Simulation summary

β-InSe [P63/mmc] by r2SCAN+rVV10 => calculated density 5.44 g/cm3, decomposition energy (negative if stable) -41 meV/atom, atomization energy per atom 3.33 eV atom⁻¹ [observed: density 5.55 g/cm³ (hexagonal)]
SbAs₃O₆ [Pc, No. 7] by r2SCAN => calculated smallest direct gap 3.85 eV
Ni₃GaTe₂ [P6₃/mmc, No. 194] by r2SCAN => resistivity ρ at 300 K 22.0 uOhm cm
PaCoGe [F-43m], temperature: 900, bands: hse06, carriers: holes, doping: 19 by strained cells' levels (r2SCAN, without spin-orbit coupling) => valence-band deformation potential 0.7 eV
Li₃MgHf₈Zr₄N₁₆ [I4/mmm, No. 139], wavelength: 633, thickness: 10 by PBEsol => a* -8, colour coordinate b* -17, CIE 1976 a,b chroma 19, flat-surface solar absorptance 47 %, T_vis (daylight, 10 nm thick film) 82 %, width of the spectral range with hyperbolic behavior 0.00 eV
wulfenite (PbMoO4) [I41/a], temperature: 300 by derived from AMSET without the carriers' screening of phonons (r2SCAN's bands fitted to HSE06's, with spin-orbit coupling), and from the phonons' Boltzmann equation (r2SCAN+U) => peak n-type ZT at 900 K with the lattice thermal conductivity scaled from 300 K 0.6
TaNiOs(001) slab [Pnma, No. 62], without spin polarization by r2SCAN => work function Φ 3.85 eV
LiBeP [P4/nmm, No. 129] by r2SCAN+rVV10 => atomic volume 12.9 Å³ per atom [observed: volume 13.15 Å³/atom (diffraction)]